DFT (PBEsol) gives hexagonal LiI a mean clamped-ion dielectric constant of 3.194, an isotropically averaged refractive index n(λ → ∞) of 1.787 and a birefringence (n_e − n_o) of 0.011. Measurements on LiI (NaCl type, Fm-3m) find a refractive index of 1.96 (single crystal, at 470 nm). Measurements on LiI (phase not stated) find an electronic permittivity of 3.8 (4 K).
DFT (PBEsol) predicts that spinel Y2CdS4 (Fd-3m) (-0.5% biaxial strain in the (001) plane) (remark: doubtful) has a mean clamped-ion dielectric constant of 6.464 and an isotropically averaged refractive index n(λ → ∞) of 2.542.
DFT (PBE) gives wurtzite BeO (No. 186) (-1.6% uniaxial strain along [0001]) a mean clamped-ion dielectric constant of 3.092. In experiments on unstrained BeO (alpha, P63mc), the electronic permittivity is 3 (300 K, approximate).
DFT (LDA) predicts that cubic BP (+0.75% biaxial strain in the (001) plane) has a mean clamped-ion dielectric constant of 9.189. Experimentally, unstrained BP (zincblende, F-43m) has an electronic permittivity of 8.6.
DFT (PBE) predicts that InP (No. 186) (at 10 GPa) (remark: doubtful) has a mean clamped-ion dielectric constant of 9.730. Experiment gives InP (F-43m) at ambient pressure an electronic permittivity of 9.6 (300 K).
DFT (r2SCAN) gives AlGa₂N₃ (No. 44) (+1.5% biaxial strain in the (001) plane) a mean clamped-ion dielectric constant of 5.060 and an isotropically averaged refractive index n(λ → ∞) of 2.249.
DFT (r2SCAN) gives HfSiC2 (P63mc) a mean clamped-ion dielectric constant of 11.05.
DFT (PBEsol) predicts that CsPbBr2I (P4/mmm) (-0.8% uniaxial strain along [110]) (remark: doubtful: the k-mesh, or the interpolation on it, may be too coarse) has a mean clamped-ion dielectric constant of 4.556 and an isotropically averaged refractive index n(λ → ∞) of 2.134.
DFT (PBEsol) predicts that HfSnO₄ (No. 123) (remark: doubtful) has a mean clamped-ion dielectric constant of 5.618 and an isotropically averaged refractive index n(λ → ∞) of 2.370.
DFT (PBEsol) predicts that AlN (F-43m) has a mean clamped-ion dielectric constant of 4.639, an isotropically averaged refractive index n(λ → ∞) of 2.154 and a birefringence (n_e − n_o) of 0.000. In experiments on it, the electronic permittivity is 4.2 (zinc blende). In experiments on AlN (P63mc), the refractive index is 2.15 (at 413.3 nm).
DFT (PBEsol) predicts that NbFeSb half-Heusler (remark: doubtful) has a mean clamped-ion dielectric constant of 23.89 and an isotropically averaged refractive index n(λ → ∞) of 4.888.
PBE+D3(BJ) predicts that CdHgBr₂I₂ (No. 115) (+3% biaxial strain in the (001) plane, other dimensions held) (remark: doubtful) has a mean clamped-ion dielectric constant of 4.762.
DFT (LDA) predicts that AlB₃P₄ (No. 215) (+1.5% uniaxial strain along [111]) (remark: doubtful) has a mean clamped-ion dielectric constant of 9.986.
DFT (r2SCAN) predicts that wurtzite BeTe (P63mc) has a mean clamped-ion dielectric constant of 6.888. As measured, BeTe (F-43m) has an electronic permittivity of 6.9.
DFT (PBE) gives InAlPAs (Pmm2) (at 1.5 GPa) (remark: doubtful) a mean clamped-ion dielectric constant of 10.48.
DFT (PBE) gives GaY₂N₃ (No. 156) (remark: doubtful) a mean clamped-ion dielectric constant of 7.252.